Computed values

Formula  Space group  System  Theory  Remark  Result  experiment
CrSrLi2O4  #121  -  HSE06  -  elastic modulus C44 39.70 GPa; max. atomic spin moment m_s 1.654 Bohr magnetons; ν (Hill average) 0.290; speed of sound (longitudinal, polycrystalline) 6.144 km s⁻¹; transverse sound velocity v_t of the polycrystalline aggregate 3.339 km s⁻¹; Debye temperature from elastic constants 488.1 K  -
Al4Ni2PtIr  #166  -  PET-OMat-S (machine-learned potential)  -  elastic modulus C44 35.49 GPa; ν (Hill average) 0.402; speed of sound (longitudinal, polycrystalline) 4.871 km s⁻¹; transverse sound velocity v_t of the polycrystalline aggregate 1.970 km s⁻¹; Debye temperature from elastic constants 280.5 K  -
BaYSe2H  P4/mmm  on the lattice of BaYSe2F  PET-MAD-S 1.6+D3(BJ) (machine-learned potential)  -  elastic modulus C44 18.41 GPa; ν (Hill average) 0.230; speed of sound (longitudinal, polycrystalline) 4.242 km s⁻¹; transverse sound velocity v_t of the polycrystalline aggregate 2.510 km s⁻¹; Debye temperature from elastic constants 276.0 K  -
Al2In4NAs5  #156  -  PET-OMat-S+D3(BJ) (machine-learned potential)  -  elastic modulus C44 22.57 GPa; ν (Hill average) 0.312; speed of sound (longitudinal, polycrystalline) 4.414 km s⁻¹; transverse sound velocity v_t of the polycrystalline aggregate 2.307 km s⁻¹; Debye temperature from elastic constants 265.5 K  -
Bi2Pb5OSe  #123  -  MACE-MPA-0 (machine-learned potential)  -  elastic modulus C44 6.79 GPa; ν (Hill average) 0.358; speed of sound (longitudinal, polycrystalline) 2.614 km s⁻¹; transverse sound velocity v_t of the polycrystalline aggregate 1.229 km s⁻¹; Debye temperature from elastic constants 132.1 K  -
AlAg2Ti3  #123  -  EAM (force field)  -  elastic modulus C44 37.51 GPa; ν (Hill average) 0.368; speed of sound (longitudinal, polycrystalline) 4.561 km s⁻¹; transverse sound velocity v_t of the polycrystalline aggregate 2.087 km s⁻¹; Debye temperature from elastic constants 269.1 K  -
ordered In0.8Ga0.2P0.2Sb0.8  #160  -  PET-OMat-S (machine-learned potential)  -  elastic modulus C44 17.34 GPa; ν (Hill average) 0.296; empirical Vickers hardness estimate 2.806 GPa; speed of sound (longitudinal, polycrystalline) 3.511 km s⁻¹; transverse sound velocity v_t of the polycrystalline aggregate 1.890 km s⁻¹; Debye temperature from elastic constants 195.0 K  -
Na2Zn2AsP  P-4m2  -  PET-OMAD-S (machine-learned potential)  -  elastic modulus C44 5.98 GPa; ν (Hill average) 0.375; speed of sound (longitudinal, polycrystalline) 4.275 km s⁻¹; transverse sound velocity v_t of the polycrystalline aggregate 1.912 km s⁻¹; Debye temperature from elastic constants 239.3 K  -
LaAu5  P6/mmm  on the lattice of PuAu5  PET-OMat-S (machine-learned potential)  -  elastic modulus C44 12.84 GPa; ν (Hill average) 0.408; speed of sound (longitudinal, polycrystalline) 3.182 km s⁻¹; transverse sound velocity v_t of the polycrystalline aggregate 1.255 km s⁻¹; Debye temperature from elastic constants 153.2 K  -
SnCuRuSc  #216  -  PBEsol  -  elastic modulus C44 68.26 GPa; ν (Hill average) 0.378; speed of sound (longitudinal, polycrystalline) 4.848 km s⁻¹; transverse sound velocity v_t of the polycrystalline aggregate 2.144 km s⁻¹; Debye temperature from elastic constants 285.9 K  -
Li4IrO4  I4/m  -  HSE06  not the ground state  elastic modulus C44 32.06 GPa; max. atomic spin moment m_s 1.540 Bohr magnetons; ν (Hill average) 0.300; speed of sound (longitudinal, polycrystalline) 4.700 km s⁻¹; transverse sound velocity v_t of the polycrystalline aggregate 2.510 km s⁻¹; Debye temperature from elastic constants 381.4 K  -
FeSc3N  #221  -  PBEsol  -  elastic modulus C44 68.26 GPa; max. atomic spin moment m_s 2.154 Bohr magnetons; ν (Hill average) 0.255; speed of sound (longitudinal, polycrystalline) 6.833 km s⁻¹; transverse sound velocity v_t of the polycrystalline aggregate 3.917 km s⁻¹; Debye temperature from elastic constants 513.2 K  -
Li2ErLaSi2  #164  -  PET-OMat-S (machine-learned potential)  -  elastic modulus C44 48.40 GPa; ν (Hill average) 0.186; speed of sound (longitudinal, polycrystalline) 4.982 km s⁻¹; transverse sound velocity v_t of the polycrystalline aggregate 3.094 km s⁻¹; Debye temperature from elastic constants 367.8 K  -
Au2Ge  #225  -  BLYP  -  elastic modulus C44 2.55 GPa; ν (Hill average) 0.473; speed of sound (longitudinal, polycrystalline) 2.321 km s⁻¹; transverse sound velocity v_t of the polycrystalline aggregate 0.521 km s⁻¹; Debye temperature from elastic constants 63.18 K  -
HfZrSi  #139  keeping the ZrTiSi lattice  PET-OMat-S (machine-learned potential)  -  elastic modulus C44 72.38 GPa; ν (Hill average) 0.325  -
Hg2Cd2KP3  #166  -  PET-MAD-S 1.6 (machine-learned potential)  -  elastic modulus C44 15.83 GPa; ν (Hill average) 0.280; speed of sound (longitudinal, polycrystalline) 3.428 km s⁻¹; transverse sound velocity v_t of the polycrystalline aggregate 1.895 km s⁻¹; Debye temperature from elastic constants 215.0 K  -
Mn2YB2  #139  -  MACE-MPA-0 (machine-learned potential)  -  elastic modulus C44 98.16 GPa; ν (Hill average) 0.186; speed of sound (longitudinal, polycrystalline) 5.801 km s⁻¹; transverse sound velocity v_t of the polycrystalline aggregate 3.604 km s⁻¹; Debye temperature from elastic constants 515.3 K  -
Cd2Zn5S7  R3m  -  Stillinger-Weber (force field)  -  elastic modulus C44 26.82 GPa; ν (Hill average) 0.323; speed of sound (longitudinal, polycrystalline) 5.364 km s⁻¹; transverse sound velocity v_t of the polycrystalline aggregate 2.745 km s⁻¹; Debye temperature from elastic constants 331.1 K  -
Pb2BO3Br  #150  -  MACE-MPA-0 (machine-learned potential)  -  elastic modulus C44 11.36 GPa; ν (Hill average) 0.302; speed of sound (longitudinal, polycrystalline) 2.827 km s⁻¹; transverse sound velocity v_t of the polycrystalline aggregate 1.505 km s⁻¹; Debye temperature from elastic constants 181.1 K  -
Al3Ga3As2Sb4  #156  -  PET-OMAD-S (machine-learned potential)  -  elastic modulus C44 24.99 GPa; ν (Hill average) 0.271; empirical Vickers hardness estimate 4.369 GPa; speed of sound (longitudinal, polycrystalline) 4.392 km s⁻¹; transverse sound velocity v_t of the polycrystalline aggregate 2.462 km s⁻¹; Debye temperature from elastic constants 272.4 K  -
TlScK2I6  #146  -  PET-MAD-S 1.6+D3(BJ) (machine-learned potential)  -  elastic modulus C44 7.01 GPa; ν (Hill average) 0.330; speed of sound (longitudinal, polycrystalline) 2.093 km s⁻¹; transverse sound velocity v_t of the polycrystalline aggregate 1.055 km s⁻¹; Debye temperature from elastic constants 100.4 K  -
rock-salt YTe  Fm-3m  -  r2SCAN  -  elastic modulus C44 10.38 GPa; ν (Hill average) 0.328  -
Ti6Al2P  P-62m  -  PET-OMat-S (machine-learned potential)  -  elastic modulus C44 77.39 GPa; ν (Hill average) 0.290; speed of sound (longitudinal, polycrystalline) 6.868 km s⁻¹; transverse sound velocity v_t of the polycrystalline aggregate 3.732 km s⁻¹; Debye temperature from elastic constants 488.4 K  -
Ir3Ni2Cu  P3m1  -  PET-OMat-S (machine-learned potential)  -  elastic modulus C44 71.40 GPa; ν (Hill average) 0.320; speed of sound (longitudinal, polycrystalline) 4.830 km s⁻¹; transverse sound velocity v_t of the polycrystalline aggregate 2.486 km s⁻¹; Debye temperature from elastic constants 351.3 K  -
ZnHg3Cd2S6  #156  -  PBEsol  -  elastic modulus C44 15.17 GPa; ν (Hill average) 0.371; speed of sound (longitudinal, polycrystalline) 3.714 km s⁻¹; transverse sound velocity v_t of the polycrystalline aggregate 1.682 km s⁻¹; Debye temperature from elastic constants 195.2 K  -
WTiCs2N4  #82  -  MACE-MPA-0 (machine-learned potential)  -  elastic modulus C44 26.50 GPa; ν (Hill average) 0.347; speed of sound (longitudinal, polycrystalline) 4.052 km s⁻¹; transverse sound velocity v_t of the polycrystalline aggregate 1.960 km s⁻¹; Debye temperature from elastic constants 240.3 K  -
Al2Ru  #225  -  PBEsol  -  elastic modulus C44 41.82 GPa; ν (Hill average) 0.358; speed of sound (longitudinal, polycrystalline) 6.035 km s⁻¹; transverse sound velocity v_t of the polycrystalline aggregate 2.837 km s⁻¹; Debye temperature from elastic constants 374.6 K  Al2Ru (orthorhombic TiSi2 type, Fddd): Debye temperature 520 K (ceramic, from elastic constants, ultrasonic pulse echo)
GaIn2N3  #115  -  PBEsol  -  elastic modulus C44 92.34 GPa; ν (Hill average) 0.311; empirical Vickers hardness estimate 9.751 GPa; speed of sound (longitudinal, polycrystalline) 5.912 km s⁻¹; transverse sound velocity v_t of the polycrystalline aggregate 3.095 km s⁻¹; Debye temperature from elastic constants 427.5 K  -
NiCo5Pd4  #187  -  MACE-MPA-0 (machine-learned potential)  -  elastic modulus C44 52.55 GPa; ν (Hill average) 0.333; speed of sound (longitudinal, polycrystalline) 5.169 km s⁻¹; transverse sound velocity v_t of the polycrystalline aggregate 2.585 km s⁻¹; Debye temperature from elastic constants 368.0 K  -
CoAs2O6  #162  -  optPBE-vdW  -  elastic modulus C44 51.56 GPa; max. atomic spin moment m_s 2.629 Bohr magnetons; ν (Hill average) 0.296; speed of sound (longitudinal, polycrystalline) 6.689 km s⁻¹; transverse sound velocity v_t of the polycrystalline aggregate 3.600 km s⁻¹; Debye temperature from elastic constants 549.6 K  ordered moment 2.66 μB (for Co, low-temperature neutron powder diffraction)
AlCu2Hf2SiAs2  #115  -  PET-OMat-S (machine-learned potential)  -  elastic modulus C44 61.45 GPa; ν (Hill average) 0.306; speed of sound (longitudinal, polycrystalline) 4.667 km s⁻¹; transverse sound velocity v_t of the polycrystalline aggregate 2.469 km s⁻¹; Debye temperature from elastic constants 324.0 K  -
LaScCu2O4  P-3m1  -  SevenNet-l3i5 (machine-learned potential)  -  elastic modulus C44 10.54 GPa; ν (Hill average) 0.394; speed of sound (longitudinal, polycrystalline) 5.265 km s⁻¹; transverse sound velocity v_t of the polycrystalline aggregate 2.200 km s⁻¹; Debye temperature from elastic constants 295.0 K  -